PBE0@PBE gives a Pb$_6$S$_3$SeTe$_2$(110) slab [#10] (7.6 Å film) an electron affinity of 3.75 eV. DFT-LDA predicts that CdFeO$_2$ [#98] (remark: doubtful: it includes the strain energy of another functional's geometry) has an energy of mixing from FeO and CdO in the P42/mmc structure of -26.81 meV/atom. DFT (PBEsol) predicts that a sheet of As2S3 has an electron affinity of 3.86 eV. DFT (PBEsol) predicts that the (100) surface of FeAlF5 [Immm] (7.2 Å film) has an electron affinity of 4.44 eV. DFT (PBEsol) gives the (110) surface of Nb [Im-3m] (9.4 Å film) a density of states within about 0.2 eV of the Fermi level of 1.349 states/eV per atom. DFT (PBEsol) predicts that Fe$_2$SeTe [#187] has a lattice constant a of 3.887 Å, a lattice constant c of 4.944 Å, a density of 8.170 g/cm³, a mean distance to the nearest neighbour of 2.464 Å and a shortest distance between two atoms of 2.366 Å. DFT (PBEsol) gives LiGeTaO$_5$ [#15] a lattice constant a of 7.607 Å, a lattice constant b of 8.122 Å and a lattice constant c of 7.505 Å. In experiments on LiGeTaO5 (C2/c), a = 7.589, b = 8.13, c = 7.509 Å (diffraction structure determination, on the paper's own axes). GFN1-xTB (tight binding) gives Ga<sub>4</sub>InAlN<sub>6</sub> [Cm] a volume of 13.5 Å³/atom.